In3BN2P2 (space group P-4m2), -1.5% biaxial strain in the (001) plane; PBEsol+D3; theoretical band gap: 0.0 eV
8H-ZnS, biaxial ε∥ = +1.6%, (112̄0) plane; r2SCAN; strain normal to the (11-20) plane: -1.211 %
trigonal CdZn₅S₄Se₂ (space group P3m1), at the lattice parameters of MgZn₅S₄Se₂; r2SCAN; lowest optical phonon at the zone centre (negative if imaginary): 28.31 cm⁻¹; mean electronic relative permittivity: 5.806; long-wavelength refractive index (mean over directions): 2.410
cubic Cs₂NaAlBr₆ (space group Fm3̄m); PET-OMat-S (machine-learned potential); formation energy: -1.6 eV per atom
rhombohedral CuNbO₃ (space group R3̄), at the lattice parameters of CuVO₃; mTASK; theoretical band gap: 1.3 eV [experiment: unstrained CuNbO3 (monoclinic, C2/m): band gap 2.0 eV]
cubic ZrNi₄Ag (space group F4̄3m), biaxial ε∥ = -1.2%, (001) plane; MN12-SX; theoretical band gap: 0.0 eV
Cu2InGaS4 (space group I-4), +5.4% shear strain between [001] and [110]; PET-OMat-S (machine-learned potential) (remark: without LO-TO splitting); highest zone-center phonon frequency: 327 cm⁻¹
V2Ni2GeSi (space group P4mm); r2SCAN; volume: 12 Å³ per atom
scheelite CaWO₄; PET-MAD-S 1.6 (machine-learned potential); lowest optical phonon at the zone centre (negative if imaginary): 85.76 cm⁻¹
Sc5Ga3N8 (space group Pmmm); r²SCAN0; volume: 11 Å³ per atom
rhombohedral CdZn₃S₃Se (space group R3m); PBEsol; theoretical smallest direct gap: 1.432 eV
rhombohedral B₇P₂As₃Sb₂ (space group R3m), biaxial ε∥ = +1.2%, (112̄0) plane; r2SCAN; energy relative to the unstrained cell: 4.360 meV/atom; mean in-plane stress, positive in tension: 3.972 GPa
tetragonal HfV₂N (space group P4/nmm); SevenNet-l3i5 (machine-learned potential); volume: 13 Å³ per atom
orthorhombic MgSe (space group Pmmn); r2SCAN (remark: without LO-TO splitting); highest zone-center phonon frequency: 341 cm⁻¹
monoclinic BaSr₂MgTe₄ (space group P2/m); MACE-MPA-0 (machine-learned potential); volume: 37 Å³ per atom
tetragonal VCuPd₂ (space group I4̄m2); MACE-MPA-0 (machine-learned potential); bulk modulus: 166 GPa
orthorhombic Rb₂VCl₃F (space group Immm), uniaxial strain ∥ [001]: +2.4%; PBEsol+U (remark: not the ground state); net magnetic moment: 0.4 μB per atom
monoclinic Cs₂TiF₄Cl₂ (space group C2/m), biaxial ε∥ = -1.6%, (001) plane; PBEsol; energy relative to the unstrained cell: 1.063 meV/atom; mean in-plane stress, positive in tension: -0.402 GPa
monoclinic In₂CuGa₃O₆ (space group C2/m); MACE-MPA-0 (machine-learned potential); transverse speed of sound in a polycrystal: 2.946 km/s; elastic Debye temperature: 420.8 K
monoclinic Na₂Ti₂O₅ (space group C2/m); r²SCAN+D3(BJ)-ATM (remark: doubtful: it includes the strain energy of another functional's geometry); formation energy: -2.9 eV per atom [experiment: Na2Ti2O5 (orthorhombic): formation enthalpy -2539.7 kJ/mol (298.15 K)]
monoclinic Ti₂Al₃Ag₃ (space group Pm); r2SCAN; density: 6.320 g/cm³; lattice constant a: 5.633 Å; lattice constant b: 4.351 Å; lattice constant c: 5.710 Å; β of the conventional cell: 110.1 °
tetragonal Ag₂BiGaTe₄ (space group I4̄); r2SCAN; mean electron effective mass: 0.35 electron masses
tetragonal BAl₄As₄Sb (space group I4̄m2), +4.5% [100]/[001] shear strain; r2SCAN (remark: without LO-TO splitting); highest zone-center phonon frequency: 565 cm⁻¹
tetragonal Ga₄AlP₅ (space group I4̄); PET-OMAD-S (machine-learned potential); shear modulus (Hill average): 44.38 GPa; Young's modulus (Hill average): 112.2 GPa; elastic constant C11: 129.3 GPa; elastic constant C12: 49.17 GPa; elastic constant C13: 59.45 GPa; elastic constant C33: 119.3 GPa
monoclinic KTl₂TaO₄ (space group Cm); N12; volume: 22 Å³ per atom
hexagonal BaPd₂Al (space group P6₃/mmc); PBEsol; formation energy: -0.7 eV per atom
zincblende CdS (space group F4̄3m), +1.5% [110]/[001] shear strain; HSE06; theoretical band gap: 2.1 eV [experiment: unstrained CdS (zincblende, F-43m): band gap 2.4 eV (300 K, direct)]
monoclinic YScAl₂N₄ (space group P2/m), +3.6% biaxial strain in (001), no Poisson relaxation; PBEsol; energy relative to the unstrained cell: 42.45 meV/atom; mean in-plane stress, positive in tension: 16.83 GPa
cubic MgZnIn₄O₈ (space group F4̄3m), uniaxial strain ∥ [111]: -1.5%; PET-OMAD-S (machine-learned potential); mean lattice thermal conductivity at 300 K: 15.70 W/(m K); lattice thermal conductivity across the c axis at 300 K: 15.99 W/(m K); lattice thermal conductivity along the c axis at 300 K: 15.12 W/(m K); mean lattice thermal conductivity at 300 K with a single isotope of each element: 15.82 W/(m K)
tetragonal Cu₂InBS₄ (space group I4̄); PET-OMAD-S (machine-learned potential); transverse speed of sound in a polycrystal: 2.741 km/s; elastic Debye temperature: 355.5 K
tetragonal GaAlN₂ (space group P4/nmm); PBEsol; volume: 9 Å³ per atom
TiSi2-type RuAl₂, uniaxial strain ∥ [010]: -1.5%; HISS; theoretical band gap: 0.7 eV [experiment: unstrained RuAl2 (Fddd): band gap 0.3 eV (polycrystal, 95% dense, Arrhenius fit of resistivity above 500 K)]